BaFe2O4 (Cmc21): theory against experiment

### Density
| source | value | notes |
|---|---|---|
| measured | 4.806 g/cm³ | orthorhombic, X-ray density, XRD Rietveld refinement |
| DFT (r2SCAN) | 4.83 g/cm³ | calculated |
| hybrid DFT (HSE06) | 4.76 g/cm³ | calculated |
| r2SCAN+U | 4.77 g/cm³ | calculated |

### Néel temperature
| source | value | notes |
|---|---|---|
| measured | 900 K | - |
| measured | 880 K | orthorhombic |
| DFT (r2SCAN) | 909 K | calculated |
| r2SCAN linear response, Monte Carlo | 911 K | calculated |
| r2SCAN+U fit to orders, Monte Carlo | 724 K | calculated |

### Volume
| source | value | notes |
|---|---|---|
| measured | 15.40 Å³/atom | diffraction |
| measured | 15.47 Å³/atom | diffraction |
| DFT (r2SCAN) | 15.39 Å³/atom | calculated |
| r2SCAN+U | 15.58 Å³/atom | calculated |
| hybrid DFT (HSE06) | 15.59 Å³/atom | calculated |